Calculated properties

[the learned potential PET-MAD, at its own relaxed structure and not DFT's] Ag3AlB2O6 (space group P1, No. 1): volume in a learned potential, at its own relaxed structure = 14.19 Å³ per atom, formation energy in a learned potential, at its own relaxed structures = -1.755 eV per atom, energy above rivals in a learned potential, at its own relaxed structures = 100 meV per atom
[the learned potential PET-MAD, at its own relaxed structure and not DFT's] La2O3 (space group I-42d, No. 122): volume in a learned potential, at its own relaxed structure = 18.38 Å³ per atom, formation energy in a learned potential, at its own relaxed structures = -3.614 eV per atom, energy above rivals in a learned potential, at its own relaxed structures = 75 meV per atom; vs measured: La2O3 (A-type, P-3m1): formation enthalpy -1794 kJ/mol; La2O3 (Ia-3): volume 18.62 Å³/atom (diffraction)
[the learned potential PET-MAD, at its own relaxed structure and not DFT's] Zn2Ru2O5 (space group Pm, No. 6): volume in a learned potential, at its own relaxed structure = 11.19 Å³ per atom, formation energy in a learned potential, at its own relaxed structures = -1.263 eV per atom, energy above rivals in a learned potential, at its own relaxed structures = 66 meV per atom
[the learned potential PET-MAD, at its own relaxed structure and not DFT's] In2Mo2O9 (space group P21/m, No. 11): volume in a learned potential, at its own relaxed structure = 17.52 Å³ per atom, formation energy in a learned potential, at its own relaxed structures = -1.949 eV per atom, energy above rivals in a learned potential, at its own relaxed structures = 60 meV per atom
[the learned potential PET-OMATPES, at its own relaxed structure and not DFT's] BaCo4Pt2 (space group P-3, No. 147): volume in a learned potential, at its own relaxed structure = 17.39 Å³ per atom, formation energy in a learned potential, at its own relaxed structures = -0.336 eV per atom, energy above rivals in a learned potential, at its own relaxed structures = 57 meV per atom
[the learned potential PET-MAD, at its own relaxed structure and not DFT's] Cu2ZrGeO6 (space group P-1, No. 2): volume in a learned potential, at its own relaxed structure = 11.47 Å³ per atom, formation energy in a learned potential, at its own relaxed structures = -1.848 eV per atom, energy above rivals in a learned potential, at its own relaxed structures = 122 meV per atom
[the learned potential PET-MAD, at its own relaxed structure and not DFT's] Ba2CuBO5 (space group P21/m, No. 11): volume in a learned potential, at its own relaxed structure = 15.33 Å³ per atom, formation energy in a learned potential, at its own relaxed structures = -2.388 eV per atom, energy above rivals in a learned potential, at its own relaxed structures = 46 meV per atom
[the learned potential PET-OMATPES, at its own relaxed structure and not DFT's] Nb10Ni19Si10 (space group P63/mmc, No. 194): volume in a learned potential, at its own relaxed structure = 12.56 Å³ per atom, formation energy in a learned potential, at its own relaxed structures = -0.564 eV per atom, energy above rivals in a learned potential, at its own relaxed structures = 53 meV per atom